DFT results

## PtTa$_{2}$Te$_{5}$Se in Cm
rVV10 results
heat of formation: -0.3 eV/atom

## Pb3SiO in Pm-3m
GGA-PBEsol results
heat of formation: -0.1 eV/atom

## Ta2Pt2GeSi in Pmc21
GGA-PBEsol results
heat of formation: -0.6 eV/atom

## RbNiF$_{6}$ in R$\bar{3}$m
r²SCAN results
heat of formation: -1.8 eV/atom

## ordered Sn$_{0.5}$Si$_{0.5}$O$_{2}$ in R3m
OFR2 results
heat of formation: -2.0 eV/atom

## YNiCu in Pmma
TM results
heat of formation: -0.2 eV/atom

## Li$_{8}$SnSiO$_{8}$ in Amm2
MACE-MPA-0 (machine-learned potential) results
heat of formation: -2.2 eV/atom

## Ga7P5Sb2 in R3m
GGA-PBEsol results
heat of formation: -0.3 eV/atom

## V$_{6}$InSn in Pm$\bar{3}$
SevenNet-l3i5 (machine-learned potential) results
heat of formation: 0.0 eV/atom

## HfTiVTe$_{6}$ in P3m1
r²SCAN+rVV10 results
heat of formation: -0.7 eV/atom

## Ta$_{4}$Mo$_{3}$ in C2/m
r²SCAN results
heat of formation: -0.2 eV/atom

## Pb₂SnHgTe₄ in #166
GGA-PBEsol results
heat of formation: -0.2 eV/atom

## In$_{6}$AlP$_{3}$As$_{4}$ in R3m
r²SCAN results
heat of formation: -0.1 eV/atom

## zinc-blende TiC in F-43m
PET-MAD-S 1.6 (machine-learned potential) results
heat of formation: -0.3 eV/atom
measured: TiC (Fm-3m): formation enthalpy -44.1 kcal/mol (298 K, composition TiC0.996, corrected with newer TiO2 formation heat, combustion calorimetry)

## C6H4Br2O2S in Pc
r²SCAN+rVV10 results
remark: doubtful: it includes the strain energy of another functional's geometry
heat of formation: -0.2 eV/atom

## diuranium trinitride in P$\bar{3}$m1
GGA-PBEsol results
heat of formation: -1.4 eV/atom
measured: U2N3 (Ia-3): formation enthalpy -169.4 kcal/mol (298 K, dissociation pressure)

## HfNb6C2N5 in Imm2
SOGGA results
remark: doubtful: it includes the strain energy of another functional's geometry
heat of formation: -1.2 eV/atom

## Ca$_{2}$MoO$_{4}$ in I4/mmm
RPA@r²SCAN results
heat of formation: -2.6 eV/atom

## TaNbPdSe$_{6}$ in Cm
SevenNet-l3i5 (machine-learned potential) results
remark: doubtful: it includes the strain energy of another functional's geometry
heat of formation: -0.7 eV/atom

## CaSnF$_{6}$ in Fm$\bar{3}$m
GGA-PBEsol results
heat of formation: -3.1 eV/atom

## RuPtCu₂Al₂ in #42
TM results
remark: doubtful: it includes the strain energy of another functional's geometry
heat of formation: -0.1 eV/atom

## Cs$_{2}$CuAuC$_{4}$ in P4/mmm
GGA-PBEsol results
heat of formation: 0.3 eV/atom

## Pt$_{2}$Al$_{3}$ in P$\bar{3}$m1
WC results
remark: doubtful: it includes the strain energy of another functional's geometry
heat of formation: -1.0 eV/atom
measured: formation enthalpy -475 kJ/mol (quoted from the de Boer and Pretorius compilations)

## Ge2C3 in Imma
optB88-vdW results
remark: doubtful: it includes the strain energy of another functional's geometry
heat of formation: 0.6 eV/atom

## LaYAl$_{2}$O$_{6}$ in P4/mmm
r²SCAN+rVV10 results
remark: doubtful: it includes the strain energy of another functional's geometry
heat of formation: -3.7 eV/atom

## TbMnSb$_{2}$ in P4/nmm
GGA-PBEsol results
heat of formation: -0.6 eV/atom

## Ca$_{2}$ScAg$_{4}$Ge$_{3}$ in P$\bar{4}$m2
r²SCAN results
heat of formation: -0.3 eV/atom

## Co2O3 in Ia-3
AM05 results
remark: doubtful: it includes the strain energy of another functional's geometry
heat of formation: -1.0 eV/atom

## ZrSn$_{3}$S$_{8}$ in Cm
DFT-LDA results
remark: doubtful: it includes the strain energy of another functional's geometry
heat of formation: -0.8 eV/atom

## La$_{3}$FeSn in P4mm
GGA-PBEsol results
heat of formation: -0.4 eV/atom

## IrCo2PdGa4 in C2
GGA-PBEsol results
heat of formation: -0.4 eV/atom

## V$_{2}$AlN in P6$_{3}$/mmc
r²SCAN results
heat of formation: -0.9 eV/atom